At the r²SCAN+D3(BJ) level, Hf3Te2 (I4/mmm) (biaxially strained by +1.2% in the (001) plane) shows a unit-cell edge length a of 3.723 angstrom, a c-axis length of 18.06 angstrom, a ρ_calc of 10.49 g/cm^3, an average nearest-neighbor distance ⟨d_NN⟩ of 2.946 angstrom, a d_min(Te–first shell) of 2.934 angstrom and a longest Te–neighbour distance in the first coordination sphere of 2.996 angstrom. Experiment gives unstrained Hf3Te2 (I4/mmm) a = 3.684, c = 17.901 Å (cell quoted from ICSD entry 75936).
According to r2SCAN meta-GGA, BiIn2Ni3 (P6/mmm) (biaxially strained by +1.5% in the (0001) plane) has a unit-cell edge length a of 5.387 angstrom, a c-axis length of 4.304 angstrom, a ρ_calc of 9.438 g/cm^3, an average nearest-neighbor distance ⟨d_NN⟩ of 2.661 angstrom, a d_min(Bi–first shell) of 2.693 angstrom and a longest Bi–neighbour distance in the first coordination sphere of 2.693 angstrom.
At the r2SCAN meta-GGA level, Tl2Se5 (C2/m) shows a unit-cell edge length a of 10.67 angstrom, a unit cell dimension b of 8.392 angstrom, a c-axis length of 4.978 angstrom, a ρ_calc of 6.655 g/cm^3, an average nearest-neighbor distance ⟨d_NN⟩ of 2.673 angstrom and a β angle of the conventional unit cell of 115.8 degrees.
According to r2SCAN meta-GGA, InB6N4As3 (Imm2) (biaxially strained by -2.4% in the (010) plane) has a unit-cell edge length a of 2.971 angstrom, a unit cell dimension b of 3.087 angstrom, a c-axis length of 30.29 angstrom, a ρ_calc of 5.505 g/cm^3, an average nearest-neighbor distance ⟨d_NN⟩ of 1.797 angstrom and a d_min(In–first shell) of 2.104 angstrom.
According to r2SCAN meta-GGA, RhSrBaGe (R3m) (biaxially strained by -2% in the (0001) plane) has a unit-cell edge length a of 4.257 angstrom, a c-axis length of 26.03 angstrom, a ρ_calc of 4.883 g/cm^3, an average nearest-neighbor distance ⟨d_NN⟩ of 2.861 angstrom, a d_min(Ge–first shell) of 2.459 angstrom and a longest Ge–neighbour distance in the first coordination sphere of 2.459 angstrom.
At the r2SCAN meta-GGA level, ZnSc2 (I4/mmm) shows a unit-cell edge length a of 3.295 angstrom, a c-axis length of 11.56 angstrom, a ρ_calc of 4.109 g/cm^3 and an average nearest-neighbor distance ⟨d_NN⟩ of 2.872 angstrom.
According to DFT (PBEsol), VAu4 (C2/m) has a unit-cell edge length a of 9.069 angstrom, a unit cell dimension b of 3.975 angstrom, a c-axis length of 6.407 angstrom, a ρ_calc of 17.02 g/cm^3, an average nearest-neighbor distance ⟨d_NN⟩ of 2.798 angstrom and a β angle of the conventional unit cell of 134.9 degrees.
According to r²SCAN+rVV10, ludlockite Fe4PbAs10O22 (biaxially strained by -1% in the (001) plane) (remark: not the ground state) has a unit-cell edge length a of 9.707 angstrom, a unit cell dimension b of 10.25 angstrom, a c-axis length of 11.96 angstrom, a ρ_calc of 4.742 g/cm^3, an average nearest-neighbor distance ⟨d_NN⟩ of 1.818 angstrom and a d_min(Pb–first shell) of 2.531 angstrom. In experiments on Fe4PbAs10O22 (P-1), a = 10.41, b = 11.95, c = 9.86 Å (X-ray diffraction, on the paper's own axes). In experiments on unstrained Fe4PbAs10O22 (ludlockite, P-1), the density is 4.4 g/cm³ (measured specific gravity).
At the r2SCAN meta-GGA level, Pd4MnTi3 (P4/mmm) (biaxially strained by -1.6% in the (001) plane) shows a unit-cell edge length a of 3.058 angstrom, a c-axis length of 12.55 angstrom, a ρ_calc of 8.832 g/cm^3, an average nearest-neighbor distance ⟨d_NN⟩ of 2.611 angstrom, a d_min(Pd–first shell) of 2.620 angstrom and a longest Pd–neighbour distance in the first coordination sphere of 3.362 angstrom.
At the r2SCAN meta-GGA level, PtCuAl (Imma) shows a unit-cell edge length a of 4.707 angstrom, a unit cell dimension b of 5.204 angstrom, a c-axis length of 6.562 angstrom, a ρ_calc of 11.80 g/cm^3, an average nearest-neighbor distance ⟨d_NN⟩ of 2.491 angstrom and a d_min(Pt–first shell) of 2.718 angstrom.
At the r2SCAN meta-GGA level, In2AuAg3Ba3 (Cm) (biaxially strained by +1% in the (100) plane) shows a unit-cell edge length a of 12.11 angstrom, a unit cell dimension b of 5.033 angstrom, a c-axis length of 9.683 angstrom, a ρ_calc of 7.012 g/cm^3, an average nearest-neighbor distance ⟨d_NN⟩ of 3.056 angstrom and a d_min(Ag–first shell) of 2.839 angstrom.
At the r2SCAN meta-GGA level, Al2FeV3C2 (P3m1) (biaxially strained by +2% in the (0001) plane) shows a unit-cell edge length a of 2.948 angstrom, a c-axis length of 12.63 angstrom, a ρ_calc of 5.006 g/cm^3, an average nearest-neighbor distance ⟨d_NN⟩ of 2.173 angstrom, a d_min(C–first shell) of 1.989 angstrom and a longest C–neighbour distance in the first coordination sphere of 2.027 angstrom.
At the r2SCAN meta-GGA level, Ga6NP5 (P3m1) shows a unit-cell edge length a of 3.760 angstrom, a c-axis length of 18.38 angstrom, a ρ_calc of 4.334 g/cm^3, an average nearest-neighbor distance ⟨d_NN⟩ of 2.255 angstrom, a d_min(Ga–first shell) of 1.959 angstrom and a longest Ga–neighbour distance in the first coordination sphere of 2.354 angstrom.
At the r2SCAN meta-GGA level, monoclinic barium bismuth oxide (C2/m) (biaxially strained by +3% in the (001) plane) shows a unit-cell edge length a of 10.97 angstrom, a unit cell dimension b of 6.342 angstrom, a c-axis length of 6.176 angstrom, a ρ_calc of 7.624 g/cm^3, an average nearest-neighbor distance ⟨d_NN⟩ of 2.275 angstrom and a d_min(Ba–first shell) of 2.688 angstrom. When BaBiO3 (monoclinic distorted perovskite, C2/m) is measured, a = 6.182, b = 6.136, c = 8.663 Å (ceramic, 300 K, X-ray powder diffraction, on the paper's own axes). When unstrained BaBiO3 (orthorhombic) is measured, the density is 7.88 g/cm³.
According to DFT (PBEsol), BaFCl (P4/nmm) has a unit-cell edge length a of 4.341 angstrom, a c-axis length of 7.158 angstrom, a ρ_calc of 4.722 g/cm^3 and an average nearest-neighbor distance ⟨d_NN⟩ of 2.803 angstrom. Experimentally, it has a = 4.38, c = 7.23 Å (E01 type, X-ray diffraction) and a density of 4.51 g/cm³ (tetragonal, 291 K).
At the r²SCAN+rVV10 level, W2NbSe4Te2 (P3m1) shows a unit-cell edge length a of 3.385 angstrom, a c-axis length of 21.15 angstrom, a ρ_calc of 8.164 g/cm^3 and an average nearest-neighbor distance ⟨d_NN⟩ of 2.624 angstrom.
According to rev-vdW-DF2, PtSeTe (P3m1) has a unit-cell edge length a of 3.941 angstrom, a c-axis length of 15.12 angstrom, a ρ_calc of 9.838 g/cm^3 and an average nearest-neighbor distance ⟨d_NN⟩ of 2.631 angstrom.
According to r²SCAN+D3(BJ), C7H5BrO2 (P2_1) has a unit-cell edge length a of 3.850 angstrom, a unit cell dimension b of 5.989 angstrom, a c-axis length of 14.08 angstrom, a ρ_calc of 2.056 g/cm^3, an average nearest-neighbor distance ⟨d_NN⟩ of 1.185 angstrom and a β angle of the conventional unit cell of 90.31 degrees.
According to r2SCAN meta-GGA, Al2Au2C3 (R3m) has a unit-cell edge length a of 3.397 angstrom, a c-axis length of 28.13 angstrom, a ρ_calc of 8.578 g/cm^3, an average nearest-neighbor distance ⟨d_NN⟩ of 2.005 angstrom, a d_min(Al–first shell) of 1.968 angstrom and a longest Al–neighbour distance in the first coordination sphere of 2.128 angstrom.
At the r2SCAN meta-GGA level, Ta3NbW2Ag2 (Pmm2) (at 6 GPa) shows a unit-cell edge length a of 3.268 angstrom, a unit cell dimension b of 6.533 angstrom, a c-axis length of 6.302 angstrom, a ρ_calc of 15.05 g/cm^3, an average nearest-neighbor distance ⟨d_NN⟩ of 2.766 angstrom and a d_min(W–first shell) of 2.737 angstrom.
According to DFT (PBEsol), MnCuZn6 (P4/mmm) (+3% biaxial strain in the (001) plane) has a unit-cell edge length a of 3.997 angstrom, a c-axis length of 6.692 angstrom, a ρ_calc of 7.933 g/cm^3, an average nearest-neighbor distance ⟨d_NN⟩ of 2.600 angstrom, a d_min(Zn–first shell) of 2.594 angstrom and a longest Zn–neighbour distance in the first coordination sphere of 2.826 angstrom.
According to DFT (PBEsol), Ir2FeCr (Pmmm) (biaxially strained by +1% in the (001) plane) (remark: doubtful) has a unit-cell edge length a of 2.676 angstrom, a unit cell dimension b of 3.644 angstrom, a c-axis length of 5.289 angstrom, a ρ_calc of 15.85 g/cm^3, an average nearest-neighbor distance ⟨d_NN⟩ of 2.618 angstrom and a d_min(Cr–first shell) of 2.618 angstrom.
At the r2SCAN meta-GGA level, Bi3Pd8Sr4Sb (Fmm2) (biaxially strained by +1.5% in the (010) plane) shows a unit-cell edge length a of 9.668 angstrom, a unit cell dimension b of 14.13 angstrom, a c-axis length of 11.59 angstrom, a ρ_calc of 8.180 g/cm^3, an average nearest-neighbor distance ⟨d_NN⟩ of 2.822 angstrom and a d_min(Sb–first shell) of 2.684 angstrom.
At the DFT (PBEsol) level, Pd11Mn (Immm) (biaxially strained by +0.8% in the (001) plane) (remark: not the ground state) shows a unit-cell edge length a of 3.896 angstrom, a unit cell dimension b of 7.808 angstrom, a c-axis length of 11.47 angstrom, a ρ_calc of 11.67 g/cm^3, an average nearest-neighbor distance ⟨d_NN⟩ of 2.703 angstrom and a d_min(Pd–first shell) of 2.692 angstrom.
At the DFT (PBEsol) level, CoPt2TiGe2 (P-6m2) (at a pressure of 6 GPa) shows a unit-cell edge length a of 4.265 angstrom, a c-axis length of 5.253 angstrom, a ρ_calc of 12.89 g/cm^3, an average nearest-neighbor distance ⟨d_NN⟩ of 2.515 angstrom, a d_min(Co–first shell) of 2.462 angstrom and a longest Co–neighbour distance in the first coordination sphere of 2.789 angstrom.
At the r2SCAN meta-GGA level, PtNiZr2 (Pmc2_1) shows a unit-cell edge length a of 4.233 angstrom, a unit cell dimension b of 5.331 angstrom, a c-axis length of 6.366 angstrom, a ρ_calc of 10.09 g/cm^3 and an average nearest-neighbor distance ⟨d_NN⟩ of 2.694 angstrom.
At the r2SCAN meta-GGA level, NbRu3O8 (C2/m) (at 5 GPa) shows a unit-cell edge length a of 9.141 angstrom, a unit cell dimension b of 6.097 angstrom, a c-axis length of 4.587 angstrom, a ρ_calc of 6.810 g/cm^3, an average nearest-neighbor distance ⟨d_NN⟩ of 1.953 angstrom and a d_min(Nb–first shell) of 1.970 angstrom.
According to r2SCAN meta-GGA, SnCuLa3Se7 (P6_3) (biaxially strained by +1% in the (0001) plane) has a unit-cell edge length a of 10.88 angstrom, a c-axis length of 6.295 angstrom, a ρ_calc of 5.933 g/cm^3, an average nearest-neighbor distance ⟨d_NN⟩ of 2.592 angstrom, a d_min(Cu–first shell) of 2.382 angstrom and a longest Cu–neighbour distance in the first coordination sphere of 2.382 angstrom. Measurements on unstrained SnCuLa3Se7 (hexagonal, P63) find a = 10.721, c = 6.277 Å and a density of 6.1208 g/cm³ (calculated from X-ray cell).
At the r2SCAN meta-GGA level, Y5O7 (C2/m) (uniaxial strain ε = +1.5% along [010]) shows a unit-cell edge length a of 10.95 angstrom, a unit cell dimension b of 3.304 angstrom, a c-axis length of 9.491 angstrom, a ρ_calc of 5.596 g/cm^3, an average nearest-neighbor distance ⟨d_NN⟩ of 2.272 angstrom and a d_min(Y–first shell) of 2.211 angstrom.
At the r2SCAN meta-GGA level, Fe3Ni5 (P4/mmm) (at 3 GPa) shows a unit-cell edge length a of 2.488 angstrom, a c-axis length of 13.99 angstrom, a ρ_calc of 8.841 g/cm^3, an average nearest-neighbor distance ⟨d_NN⟩ of 2.471 angstrom, a d_min(Fe–first shell) of 2.484 angstrom and a longest Fe–neighbour distance in the first coordination sphere of 2.492 angstrom.
At the HSE06 hybrid DFT level, stannite-type CuMn2InSe4 (I-42m) (+1% uniaxial strain along [110]) shows a unit-cell edge length a of 5.896 angstrom, a c-axis length of 11.70 angstrom, a ρ_calc of 4.934 g/cm^3, an average nearest-neighbor distance ⟨d_NN⟩ of 2.507 angstrom, a d_min(In–first shell) of 2.603 angstrom and a longest In–neighbour distance in the first coordination sphere of 2.606 angstrom. Experimentally, unstrained CuMn2InSe4 (I-42m) has a = 5.811, c = 11.574 Å (powder X-ray diffraction).
According to DFT (PBEsol), Rh2Pt7 (P-31m) has a unit-cell edge length a of 4.766 angstrom, a c-axis length of 6.724 angstrom, a ρ_calc of 19.72 g/cm^3 and an average nearest-neighbor distance ⟨d_NN⟩ of 2.728 angstrom.